| Crystal | Symmetry | System | Method | Remark | Result | measured |
|---|---|---|---|---|---|---|
| (100)-oriented CrB-type MnB surface | - | d_slab = 4.4 Å | HSE06 | doubtful: it includes the strain energy of another functional's geometry | surface energy 2.64 J/m2 | - |
| Cr3Si | Pm-3n | - | PBEsol | - | volume 11.1 Å³/atom | volume 11.81 Å³/atom (diffraction) |
| MoW3Si8 | Cmmm | - | LAK | - | density of states within about 0.4 eV of the Fermi level 0.092 states/eV per atom | - |
| RhNiCu2 | C2/m | - | PBEsol | - | bulk modulus 213 GPa | - |
| (001)-oriented ZnTiMg surface | P4/nmm | d_slab = 10.3 Å | r2SCAN | - | surface energy 0.73 J/m2 | - |
| Nb2Ta2Ti | C2/m | - | mBEEF | - | theoretical band gap 0.00 eV | - |
| ZrNiCu4 | F-43m | V substituting for Zr, 12.5% V | r²SCAN-L | - | density of states within about 0.4 eV of the Fermi level 0.507 states/eV per atom | - |
| RaCdSbF | P4/nmm | neutral Cd-on-Sb antisite, 32-atom cell, from the pure elements | PBEsol | doubtful | defect formation energy 1.49 eV | - |
| BiAsSe3 | - | ultrathin sheet | LDA | doubtful | ionization energy 5.93 eV | - |
| Sc4MgC2S | P-6m2 | Vac_S (q = 0) defect, periodic cell with 32 atoms | r2SCAN | - | density of states within about 0.4 eV of the Fermi level 0.556 states/eV per atom | - |
| Sn2Mg6Ba | P4/mmm | Vac_Sn (q = 0) defect, 36-atom host supercell, chemical potentials taken from the elemental phases | r2SCAN | - | defect formation energy 1.60 eV | - |
| (10-10)-oriented Al5PdY3 surface | P-62m | d_slab = 6.0 Å | r2SCAN | - | work function 3.21 eV | - |
| Mn3Ag4Te8 | R-3m | Bi_Mn defect, sublattice concentration 1/6 | HISS | - | net spin moment of the cell 18.3 μB; largest spin moment on one atom 4.507 μB | - |
| SnGa2Co3Ge | C2/c | - | r2SCAN | - | energy of formation -0.04 eV/atom | - |
| AgPdO2 | P2/m | - | WC | doubtful: it includes the strain energy of another functional's geometry | energy of formation -0.32 eV/atom | - |
| CoPt2 | P-62m | - | HSE06 | doubtful: the run may have ended in a false, metastable or unconverged electronic or spin state | density of states within about 0.2 eV of the Fermi level 0.333 states/eV per atom; spin polarisation near the Fermi level -42.15 %; largest spin moment on one atom 2.482 μB | - |
| Al5Cu5Co2 | P3m1 | - | PBEsol | - | density of states within about 0.4 eV of the Fermi level 0.532 states/eV per atom; spin polarisation near the Fermi level -21.69 %; largest spin moment on one atom 1.015 μB | - |
| (100)-oriented Sr5SSe4 surface | I4/mmm | d_slab = 4.4 Å | rMS-RPBEl | - | theoretical band gap 2.89 eV | - |
| SnZn2Sc2 | - | (100)-oriented slab, film thickness ~10 Å, plane indexed on the ordered lattice, Lu replacing the outermost Sc atoms | v2-sregTM | - | density of states within about 0.2 eV of the Fermi level 0.622 states/eV per atom | - |
| fluorite-type NpH2 | - | - | r²SCAN+SOC | not the ground state | net moment 1.12 μB/atom | - |
| Cs2Sr2AsBi | P4mm | Te_Bi defect, sublattice concentration 1/4 | vdW-DF-cx | - | theoretical widest gap near the Fermi level 0.783 eV; theoretical gap between filled and empty levels 0.000 eV | - |
| CuNiBa6 | P-31c | Zn_Ni defect, sublattice concentration 1/4 | PBEsol+DMFT | - | largest lasting moment of a d shell in the paramagnet 0.010 μB; largest instantaneous moment of a d shell 0.798 μB | - |
| CaNi4Sb2 | P42/mnm | (100) surface, 11.3 Å film | r2SCAN | - | work function 3.86 eV | - |
| Al3Ti9CN2 | P-3m1 | - | r2SCAN | - | theoretical band gap 0.00 eV | - |